Simulation summary

Calculations on neutral N at an interstitial site (N$_{i}$) in Ba$_2$Sr$_2$Pd (space group P4/mmm, #123) (30-atom cell) with BEEF-vdW yield a density of states within about 0.4 eV of the Fermi energy of 0.814 states/eV per atom.
Calculations on ScPtIn$_2$ (100) (space group I4/mmm, #139) (11.2 Å film) with DFT (LDA) (remark: doubtful: it includes the strain energy of another functional's geometry) yield a surface energy of 1.21 J/m².
Calculations on VTe$_5$ (space group Cmcm, #63) with r2SCAN+D3(BJ) yield a formation energy from the elements of -0.18 eV atom⁻¹.
Calculations on ordered AlAs$_{0.6}$Sb$_{0.4}$ (100) (space group Imm2, #44) (8.3 Å film) with optPBE-vdW yield a conduction band minimum below the vacuum level of 4.22 eV.
Calculations on GdCuGa$_3$ (100) (space group I4mm, #107) (6.1 Å film) with DFT-PBEsol yield a mean nearest-neighbour (NN) spacing of 2.556 Å, a distance between the top and bottom atomic planes of the slab of 4.613 Å and a min. internuclear distance of 2.354 Å.
With DFT-r2SCAN, we obtain for a neutral Ge self-interstitial (Ge$_{i}$) in Mn$_4$GeS$_8$ (space group R$\bar{3}$m, #166) (26-atom cell, from the pure elements) an E$_{form}$ of 0.15 eV.
Calculations on Sr$_4$PSbCl$_2$ (space group P2/m, #10) with PET-MAD-S 1.6 (machine-learned potential) yield a volume of 32.5 A^3/atom.
Calculations on the neutral Li vacancy (V$_{Li}$) in LiMgCl$_2$Br (space group P2$_1$/m, #11) (30-atom cell) with vdW-DF-cx yield a calculated largest gap near E$_F$ of 4.948 eV and a calculated E$_{gap}$ (HOMO-LUMO) of 0.000 eV.
With DFT-PBEsol, we obtain for a neutral O self-interstitial (O$_{i}$) in Zr$_8$NO$_3$ (space group C2/m, #12) (36-atom cell) a density of states within about 0.4 eV of the Fermi energy of 0.480 states/eV per atom.
With DFT-PBEsol, we obtain for a sheet of CoAlCl6 an ionization potential (IP) of 6.78 eV.
Calculations on Br on the Se site (Br$_{Se}$) in a sheet of PtTa$_2$S$_4$Se$_2$ (1 in 10) with DFT-HSE06 (remark: doubtful: it includes the strain energy of another functional's geometry) yield a substitutional energy of 0.19 eV.
With DFT-PBEsol, we obtain for a (0001) film of MgAg3Zn3 (about 9 Å thick (on the ordered crystal's own axes), with Cu for the outermost Ag) (remark: doubtful) a density of states within about 0.2 eV of the Fermi energy of 0.478 states/eV per atom.
Calculations on SrPtIn (001) (space group P2$_1$3, #198) (10.5 Å film) with DFT-PBEsol yield a surface energy of 0.81 J/m².
Calculations on D024 ZrPd$_3$ with DFT-HSE06 yield a volume of 15.9 A^3/atom. In experiments on it, the volume is 15.74 Å³/atom (diffraction).
With MACE-MPA-0 (machine-learned potential), we obtain for CaEuGeAs$_2$ (space group Cm, #8) a transverse sound velocity v$_t$ of the polycrystalline aggregate of 2.009 km/s and an elastic-constant Debye temperature T$_D$ of 227.6 K.
Calculations on the (101) surface of U3Si (space group I4/mcm) (7.3 Å film) with PBEsol+SOC yield a work function of 3.52 eV.